As<sub>2</sub>Se<sub>3</sub> (space group R-3m), (0001) in-plane biaxial strain of +3.6%
functional: DFT (LDA)
cell volume per atom: 22 Å^3/atom
experiment: unstrained As2Se3 (P21/c): volume 25.62 Å³/atom (diffraction)

InPt<sub>2</sub>CdBa (space group F222)
functional: AM05
cell volume per atom: 23 Å^3/atom

SnTaSSe<sub>3</sub> (space group P3m1), shear strain of +3% between the [11-20] and [1-100] directions
functional: r2SCAN+D3(BJ)
density of states N(E) averaged over approximately E<sub>F</sub> ± 0.2 eV: 0.361 states/eV per atom
E(ε) − E(0): 3.309 meV per atom
shear component of the stress tensor: 1.496 GPa

ordered Hf<sub>2.5</sub>Zr<sub>0.5</sub>C (space group C2/m)
functional: optB88-vdW
remark: doubtful: it includes the strain energy of another functional's geometry
E<sub>f</sub>: -0.5 eV/atom

O (space group Cmcm), under 1.5 GPa pressure
functional: SCAN+rVV10
computed minimum direct energy gap: 1.122 eV

ordered Sc<sub>0.25</sub>Ga<sub>0.25</sub>Al<sub>0.5</sub>N (space group Cmmm), (100) in-plane biaxial strain of -1%
functional: PET-OMat-S (machine-learned potential)
E(ε) − E(0): 3.249 meV per atom
direction-averaged in-plane stress σ<sub>ip</sub> (positive for tension): -5.384 GPa

Si<sub>2</sub>Ge<sub>3</sub>C (space group Imm2), under 10 GPa pressure
functional: DFT (PBEsol)
frequency of the lowest Γ-point optical mode (negative values denote imaginary frequencies): 65.10 1/cm

AuAg<sub>3</sub>Ca<sub>4</sub>Sb<sub>4</sub> (space group Imm2)
functional: DFT (r2SCAN)
E<sub>f</sub>: -0.8 eV/atom